Computed values

Compound & Space group & Case & experiment & Functional & Remark & Result \\
\hline
Cu3In2 & P-3m1, trigonal & - & - & PET-OMAD-S (machine-learned potential) & - & formation energy 0.0 eV/atom \\
PbFI & - & atomically thin sheet, +1% in-plane uniaxial strain perpendicular to the shortest lattice vector & - & DFT-PBEsol & - & mean nearest-neighbor separation 2.799 Å; height difference Δz between the highest and lowest atoms 6.096 Å; minimum first-shell coordination distance d_min of F 2.529 Å; maximum first-shell F–neighbour separation r_max 2.545 Å; in-plane transverse strain -0.238 % \\
HfTiAg3 & P4mm, tetragonal & - & - & DFT (LDA) & doubtful: it includes the strain energy of another functional's geometry & formation energy -0.1 eV/atom \\
Cs2Rb2Mg4Sb3As & I4mm & on the lattice of Cs2K2Mg4Sb3As & - & DFT (r2SCAN) & - & C13 13.50 GPa; C33 29.52 GPa; C44 7.58 GPa; ν_H 0.258; longitudinal wave velocity of the polycrystalline aggregate 3.166 km s⁻¹; S-wave velocity of the polycrystalline material 1.809 km s⁻¹ \\
Pd5SnP & P4/mmm, tetragonal & - & - & PET-OMAD-S (machine-learned potential) & - & Voigt–Reuss–Hill shear modulus 52.23 GPa; Hill Young's modulus E_H 142.1 GPa; C11 226.8 GPa; C12 160.9 GPa; C13 129.0 GPa; C33 240.8 GPa \\
WCl3Br & C2/m, monoclinic & - & - & HSE06+D3 & - & calculated minimum direct band gap 1.385 eV \\
2H-YCuO2 & - & +1.2% isotropic strain within the (10-10) plane & - & evGW0@r2SCAN & - & calculated minimum direct band gap 3.990 eV \\
MgCuSTe & P4/mmm, tetragonal & - & - & MS-B86bl & - & mean atomic volume 20 A^3/atom \\
Pt4S3Se3Te2 & Cm, monoclinic & [100]–[010] shear strain: +5.4% & - & r2SCAN+D3(BJ) & - & electronic density of states near the Fermi level (within about 0.4 eV) 0.289 states/eV per atom; E_strain 8.470 meV per atom; shear stress component 2.303 GPa \\
MgScRhPt & P42/mmc, tetragonal & - & - & DFT-PBEsol & doubtful & total-energy difference E − E(ordered F-43m) -18.08 meV per atom \\
SnPb3SSe3 & I4mm, tetragonal & - & - & MACE-MPA-0 (machine-learned potential) & - & formation energy -0.5 eV/atom \\
TaPd7 & C2/m & - & - & DFT (r2SCAN) & - & formation energy -0.3 eV/atom \\
Ga2TeS & P4/mmm, tetragonal & same cell size and shape as Al2TeS & - & SCAN & - & electronic density of states near the Fermi level (within about 0.2 eV) 0.316 states/eV per atom; average band velocity magnitude at E_F 9.323 10⁵ m/s \\
FeCo4AgGa2 & P4/mmm, tetragonal & same cell size and shape as FeRh4AgGa2 & - & PBEsol+DMFT & - & calculated band gap 0.0 eV \\
Nb3Cu & Cmmm, orthorhombic & - & - & SevenNet-0 (machine-learned potential) & - & lowest zone-center optical phonon frequency (negative if imaginary) 58.98 1/cm \\
Ta2Zr2S6TeSe & Cm, monoclinic & - & - & DFT (r2SCAN) & - & mass density 5.480 g cm⁻³; mean nearest-neighbor separation 2.528 Å; unit cell dimension a 12.42 Å; unit cell dimension b 7.146 Å; c 8.917 Å; conventional unit cell angle β 133.8 ° \\
Ti3MoCo4 & R-3m, rhombohedral & - & - & PET-OMat-S (machine-learned potential) & - & Voigt–Reuss–Hill shear modulus 58.57 GPa; Hill Young's modulus E_H 157.0 GPa; C11 251.1 GPa; C12 127.4 GPa; C13 110.3 GPa; C33 275.2 GPa \\
GaAl6Sb4As3 & R3m, rhombohedral & - & - & DFT (r2SCAN) & - & formation energy -0.4 eV/atom \\
RbY2TlSe4 & P-6m2 & - & - & LAK & - & hole conductivity effective mass (directional harmonic mean) 0.905 m0 \\
Ba4Bi2S & I4/mmm, tetragonal & - & - & hybrid DFT (HSE06) & - & calculated band gap 1.0 eV \\
NbPd2Al & P4/mmm & - & - & rSCAN & - & electronic density of states near the Fermi level (within about 0.2 eV) 0.586 states/eV per atom; average band velocity magnitude at E_F 4.950 10⁵ m/s \\
AgGaS2 & P3m1, trigonal & - & AgGaS2 (I-42d): volume 21.15 Å³/atom (diffraction) & DFT-PBEsol & - & mean atomic volume 18 A^3/atom \\
TiSnPt2S8 & C2/m, monoclinic & - & - & HSEsol & - & calculated minimum direct band gap 1.411 eV \\
Co2Sn3 & R-3c, rhombohedral & - & - & PET-OMat-S (machine-learned potential) & - & formation energy 0.0 eV/atom \\
Pb2Cd3S3Se2 & R3m, rhombohedral & - & - & hybrid DFT (HSE06) & - & calculated band gap 1.7 eV \\
C7H8S & P21 & - & - & PET-OMAD-S+D3(BJ) (machine-learned potential) & doubtful: it relaxed to a cell whose proportions differ from the given one's by over 8% & mean atomic volume 10 A^3/atom \\
CuAu2In2 & P-3m1 & - & - & hybrid DFT (HSE06) & - & calculated band gap 0.0 eV \\
Sr2P2O2Se3 & C2/m, monoclinic & - & - & DFT-PBEsol & - & formation energy -1.5 eV/atom \\
Li3N & P6/mmm & - & refractive index 2.12 (at 589 nm) & DFT-PBEsol & doubtful & one-third of the trace of the high-frequency dielectric tensor 5.942; zero-frequency electronic refractive index (directional average) 2.438 \\
CoNiAgCu & Pmm2, orthorhombic & - & - & SevenNet-0 (machine-learned potential) & - & formation energy 0.2 eV/atom \\
BaYLiSSe2 & Cmcm & - & - & DFT (r2SCAN) & - & hole conductivity effective mass (directional harmonic mean) 0.576 m0 \\
Fe2Pd3Ni3 & Pmmm, orthorhombic & -2% isotropic strain within the (001) plane & - & MACE-MPA-0 (machine-learned potential) & - & E_strain 7.890 meV per atom; mean in-plane stress (negative in compression) -5.112 GPa \\